Computed values

Crystal & Symmetry & System & observed & Functional & Remark & Calculated E$_{gap}$ [eV] \\
\hline
CdZn$_5$S$_3$Se$_3$ & Cm, No. 8 & - & - & HSE06@PBE & - & 2.5 \\
galena (PbS) & Fm-3m & -1.2% uniaxial strain along [001] & unstrained PbS (Fm-3m): band gap = 0.41 eV (powder, diffuse reflectance) & GW (G₀W₀@PBE) & - & 0.5 \\
YLuGa2O6 & I-42m & at 10 GPa & - & HSE06@PBE & - & 5.6 \\
Mo4SSe7 & Pm & -1% uniaxial strain along [100] & - & PBE0@PBE & - & 2.0 \\
Cd$_2$SeTe & P3m1, No. 156 & -1.5% biaxial strain in the (11-20) plane, other dimensions held & - & HSE06@PBE & - & 1.0 \\
α-germanium telluride & - & +1.5% biaxial strain in the (0001) plane & unstrained GeTe (R3m): optical gap = 0.8 eV (crystalline, approximate absorption edge, probably Burstein-shifted above the true gap) & HSE06@PBE & - & 0.9 \\
K$_4$P$_3$Br$_3$ & Cm, No. 8 & - & - & HSE06@PBE & - & 2.6 \\
CdI2-type hafnium diselenide & - & +3% biaxial strain in the (0001) plane, other dimensions held & unstrained HfSe2 (P-3m1): band gap = 1.31 eV (20 K, transmittance and thermoreflectance) & rev-vdW-DF2 & - & 0.6 \\
Cr2PtSe2Te4 & P3m1 & +3% biaxial strain in the (0001) plane & - & rev-vdW-DF2 & - & 0.0 \\
Sn$_3$GeO$_8$ & Immm, No. 71 & +1.5% uniaxial strain along [010] & - & HSE06@PBE & - & 2.3 \\
B3 aluminum phosphide & - & +1.5% uniaxial strain along [001], other dimensions held & unstrained AlP (F-43m): band gap = 2.45 eV (300 K, indirect) & DFT-HSE06 & - & 2.3 \\
InAlN$_2$ & Pna2$_1$, No. 33 & - & Al0.5In0.5N (alloy, wurtzite, P63mc): optical gap = 2.56 eV (film, sputtered on sapphire, degenerate n-type 10^20-10^21 cm-3, Burstein-Moss shifted) & PBE0@PBE & - & 3.2 \\
SiGeO4 & P21 & +3% biaxial strain in the (001) plane & - & DFT-HSE06 & - & 6.1 \\
Al$_4$Se$_3$S & P3m1, No. 156 & -1.5% biaxial strain in the (0001) plane & - & PBE+D3(BJ) & - & 1.3 \\
NaBiTeSe & P3m1, No. 156 & P3m1 order with 50% unlike pairs & - & HSE06@PBE & - & 1.0 \\
WSeTe & P-3m1 & - & - & DFT (LDA) & - & 0.5 \\
AgNiAsBr & R3m, No. 160 & at 6 GPa & - & PBE+SOC & - & 0.0 \\
cubic rubidium lead bromide & - & at 2 GPa & - & GW (G₀W₀@LDA) & - & 2.4 \\
Sc$_3$Ga$_5$BAl$_3$N$_{12}$ & P31m, No. 157 & -2% biaxial strain in the (10-10) plane & - & DFT-PBEsol & - & 2.2 \\
CdV2O6 & Fm-3m & at 20 GPa & - & DFT (LDA) & doubtful: the gap is so narrow that the bands may be crossed or inverted & 0.0 \\
Ge$_2$Sn$_3$O$_{10}$ & Cmmm, No. 65 & - & - & DFT-HSE06 & - & 2.4 \\
GeSi$_4$C$_7$ & P$\bar{6}$, No. 174 & - & - & GFN1-xTB (tight binding) & doubtful: it relaxed to a cell whose proportions differ from the given one's by over 8% & 0.7 \\
Ge2SbInTe5 & P3m1 & - & - & HSE06@PBE & - & 0.4 \\
ZnSc$_2$S$_2$Se$_2$ & Cmm2, No. 35 & - & - & DFT (LDA) & - & 1.6 \\
YScGaN$_3$ & P3m1, No. 156 & - & - & GW (G₀W₀@PBE) & - & 1.5 \\
GeSi$_5$N$_8$ & R$\bar{3}$m, No. 166 & at 3 GPa & - & HSE06@PBE & - & 3.7 \\
In$_2$YAlN$_4$ & Pm, No. 6 & - & - & GW (G₀W₀@PBEsol) & - & 1.5 \\
In$_2$GaAlO$_6$ & P$\bar{6}$m2, No. 187 & +1.5% uniaxial strain along [11-20] & - & HSE06+D3(BJ)-ATM & - & 3.7 \\
CaFe$_2$PbO$_6$ & P4/mmm, No. 123 & - & - & DFT-PBE & - & 0.0 \\
CaY$_2$CrO$_6$ & R$\bar{3}$, No. 148 & -3% biaxial strain in the (0001) plane, other dimensions held & - & BLYP & - & 0.0 \\
InGa$_2$N$_3$ & P3m1, No. 156 & +2.4% uniaxial strain along [1-100] & - & HSE06@PBE & - & 1.4 \\
hafnium ditelluride & P$\bar{3}$m1, No. 164 & -1.5% uniaxial strain along [1-100] & - & LDA+SOC & - & 0.0 \\